Simulation summary

Q: What does GGA-PBEsol give for HfNbMoN3 (P312)?
A: The bulk modulus K is 320 GPa.

Task: estimate the GGA-PBEsol result for AgInSiSe4 (I-4).
Answer: effective mass of electrons 0.14 mₑ

Q: What does r²SCAN give for alpha-elemental boron?
A: The volume is 7.2 Å3/atom.
Measurements on it find a volume of 7.32 Å³/atom (diffraction).

Q: What does r2SCAN+rVV10 give for Pt3TeSSe4 (P3m1) (+1% biaxial strain parallel to (0001))?
A: The average DOS within approximately ±0.2 eV of the Fermi level is 0.259 states/eV per atom.

Q: What does HSE12 give for Sn3S4Se2 (C2/m) (under uniaxial strain of -4.5% in the [010] direction)?
A: The calculated band-gap energy is 1.36 eV.

Q: What does r²SCAN give for ordered In0.25Al0.75 (Cmmm)?
A: The electron-phonon resistivity at 300 K is 5.1 μΩ·cm.

Q: What does HSE give for Pd6GeSi2 (P-6)?
A: The calculated band-gap energy is 0.00 eV.

Q: What does optB88-vdW give for Ru2RhAl3 (P4/mmm)?
A: The calculated band-gap energy is 0.00 eV.

Task: estimate the MACE-MPA-0 (machine-learned potential) result for ordered CoPt4Zn0.5Cd0.5 (I4/mmm) (under 15 GPa pressure) (remark: without LO-TO splitting).
Answer: highest optical phonon frequency at Γ 244 cm^-1

Q: What does rVV10 give for ordered W0.75Mo0.25S0.5Se1.5 (Pmm2)?
A: The formation enthalpy is -0.59 eV atom⁻¹.

Task: estimate the BLYP result for YSb (P63/mmc) (remark: doubtful: it relaxed to a cell whose proportions differ from the given one's by over 8%).
Answer: volume 31.8 Å3/atom
Experiment gives YSb (Fm-3m) a volume of 29.28 Å³/atom (diffraction).

Task: estimate the DFT-LDA result for Mo6IrPt (P4/mmm).
Answer: volume 14.8 Å3/atom

Q: What does mBEEF give for CaAl3Ge (Cm) (remark: doubtful: it includes the strain energy of another functional's geometry)?
A: The formation enthalpy is -0.25 eV atom⁻¹.

Task: estimate the r²SCAN result for Sc2HfNbGe2 (P-4m2) (on the lattice of Sc2TiNbGe2).
Answer: frequency of the lowest Γ-point optical mode (negative values denote imaginary frequencies) 127.0 cm^-1

Q: What does GW (G0W0 from HSE06) give for Cu2ZnIn2Se3S2 (Cm)?
A: The calculated band-gap energy is 0.91 eV.

Task: estimate the HSE result for LaNaS2 (R3m) (on the lattice of LaInS2).
Answer: average distance from each atom to its closest neighbor 2.938 Å and average Na-site bond length (7 nearest neighbors) 3.411 Å